Calculated properties

Within PBEsol, InPN2 in P3m1, No. 156 is found to have a volume per atom of 14 A^3/atom.
BiTeCl in P63mc (+1.5% uniaxial strain along [0001], other dimensions held) was studied in r2SCAN+SOC, where its hole effective mass (harmonic mean over directions) equals 0.484 m_0.
Within PET-OMat-S (machine-learned potential), OsMnO4 in Cmmm (remark: doubtful: it relaxed to a cell whose proportions differ from the given one's by over 8%) is found to have a bulk modulus of 122 GPa.
Within PBEsol, Co in Im-3m is found to have a theoretical density of 9.233 g/cm^3, a nearest-neighbor distance averaged over all atoms of 2.397 Å, a lattice parameter a of 2.768 Å and a closest interatomic contact involving cobalt of 2.397 Å. As measured, it has a = 2.82 Å (bcc). As measured, Co (α, hcp, P63/mmc) has a density of 8.9 g/cm³ (293 K).
A free-standing 2D crystal of ordered PtS1.5Se0.5 was studied in rSCAN (remark: doubtful), where its electron affinity equals 4.4 eV.
Mn3Ba2LiO6 in Fmmm, No. 69 was studied in PBE+U, where its lattice parameter a equals 8.344 Å, its cell length b equals 11.63 Å and its lattice constant c equals 14.49 Å.
RuFeTe2Se2 in P2/m was studied in revPBE (remark: doubtful; without LO-TO splitting), where its highest-frequency Γ mode without LO–TO splitting equals 283 cm⁻¹.
CsLiAu2Cl6 in I-4m2 (at 3 GPa) was studied in SevenNet-0 (machine-learned potential), where its volume per atom equals 27 A^3/atom.
MnLiAs in P4/nmm, No. 129 (uniaxial strain ε = -1% along [110]) was studied in PBEsol, where its strain averaged over the two transverse directions equals 0.166 %.
ordered Ga0.75Al0.25N in P3m1, No. 156 was studied in LDA, where its theoretical direct gap Eg,dir equals 2.519 eV. Measurements on Ga0.75Al0.25N (alloy, P63mc) find a band gap of 3.95 eV (film, 106 nm, 300 K, spectroscopic ellipsometry).
Within PBE+U, RbCoP3O9 in P-6c2 is found to have a formation energy per atom of -2.5 eV atom⁻¹.
HfZrO4 in Pc (at 4 GPa) was studied in PBE, where its theoretical direct gap Eg,dir equals 3.917 eV.
Within PBE, ordered Hf0.5Zr0.5N in Pmma, No. 51 (-3.6% (010) biaxial strain) is found to have a volume per atom of 11 A^3/atom.
Within PET-OMAD-S (machine-learned potential), AuPd6Mg in P4/mmm, No. 123 (+1.5% (110) biaxial strain) is found to have a volume per atom of 15 A^3/atom.
Within RPBE, MnTiSr2Te6 in P-3m1, No. 164 is found to have a theoretical E_gap of 0.0 eV.
SnKCsF6 in P3m1, No. 156 was studied in SevenNet-l3i5 (machine-learned potential), where its volume per atom equals 20 A^3/atom.
Within SevenNet-l3i5 (machine-learned potential), cubic silver oxide in Pn-3m, No. 224 is found to have an elastic constant C11 of 70.72 GPa, an elastic constant C12 of 72.64 GPa and an elastic constant C44 of 1.12 GPa.
Within MACE-MPA-0 (machine-learned potential), Li2SbNbO6 in R-3 is found to have a formation energy per atom of -2.2 eV atom⁻¹.
Within PBEsol, VCa3N3 in Cmcm, No. 63 is found to have a formation energy per atom of -1.2 eV atom⁻¹.
A free-standing 2D crystal of GaTe (gallium telluride) (cell parameters taken from GaSe) was studied in r2SCAN (remark: without LO-TO splitting), where its highest-frequency Γ mode without LO–TO splitting equals 314 cm⁻¹.
cubic hafnium oxide was studied in PBE, where its theoretical direct gap Eg,dir equals 3.798 eV. As measured, HfO2 (monoclinic, P21/c) has a smallest direct gap of 5.61 eV (powder, 300 K, diffuse reflectance).
Sn3Cu2Ag10Sb in Pm, No. 6 (uniaxial strain ε = -0.8% along [010]) was studied in r2SCAN, where its theoretical E_gap equals 0.0 eV.
PtS2 (platinum disulfide) in P-3m1, No. 164 (+1.6% (0001) biaxial strain) was studied in r2SCAN+D3(BJ)-ATM (remark: doubtful: it relaxed to a cell whose proportions differ from the given one's by over 8%), where its E(ε) − E(0) equals 6.391 meV/atom and its avg. in-plane stress (+ = tension) equals 3.401 GPa.
Within PBE, hcp iron in P63/mmc, No. 194 (uniaxial strain ε = -1.5% along [11-20]) (remark: doubtful) is found to have a strain averaged over the two transverse directions of 0.336 %.